Compound	Symmetry	Theory	Remark	E_form [eV per atom]	measured
Ga3Mg	P4/mmm	rSCAN	doubtful: it includes the strain energy of another functional's geometry	-0.1	-
InCu4Au	F-43m	BEEF-vdW	-	0.0	-
Al2Mo3Ti2Ta	C2	r2SCAN meta-GGA	-	-0.3	-
NbCu5	F-43m	HSE06 hybrid DFT	doubtful: it includes the strain energy of another functional's geometry	0.2	-
SrCuNiZn2	Cmcm	r2SCAN meta-GGA	-	-0.1	-
Zr4N	Cmmm	r2SCAN+rVV10	-	-0.8	-
AlYPAs	P3m1	DFT (PBEsol)	-	-0.6	-
LaSrGe4	I-4m2	r2SCAN meta-GGA	-	-0.6	-
GaIn2LuO6	P-6m2	DFT (PBEsol)	-	-2.1	-
W2OF8	C2/m	DFT-LDA	doubtful: it includes the strain energy of another functional's geometry	-2.6	-
Heusler GaMnCo2	-	r2SCAN+rVV10	-	-0.3	formation enthalpy = -120 kJ/mol, or -0.312 eV/atom (powder, 298 K, high-temperature direct synthesis calorimetry)
Ga2In3Sb3Te3	Pmm2	LAK	doubtful: it includes the strain energy of another functional's geometry	-0.4	-
Sn3Al3Sr2BaH3	R3	r2SCAN meta-GGA	-	-0.6	-
Li3TaS4	P-43m	PET-MAD-S 1.6 (machine-learned potential)	-	-1.4	-
Ga5N3PAs	Imm2	DFT (PBEsol)	-	-0.3	-
NbTiP2	P-3m1	PBEsol+SOC	-	-1.1	-
BiMo3	Pm-3n	HSE06 hybrid DFT	doubtful: it includes the strain energy of another functional's geometry	0.5	-
Ba2SbNbO6	C2/m	HSE06 hybrid DFT	doubtful: it includes the strain energy of another functional's geometry	-2.5	-
Ga3Ni3Ir3MgLi2	Imm2	BEEF-vdW	-	-0.4	-
InNi2Ti2Sb	I-42d	r2SCAN+rVV10	-	-0.6	-
TiSc2N3	P-3m1	PET-OMat-S (machine-learned potential)	-	-1.9	-
ZnHgBi2As2	Pm	HSE06 hybrid DFT	-	0.1	-
Li3Nb3Fe2OsSn3	Imm2	DFT-LDA	doubtful: it includes the strain energy of another functional's geometry	-0.3	-
AuTi2H2	I4/mmm	RPA@r2SCAN	-	-0.4	-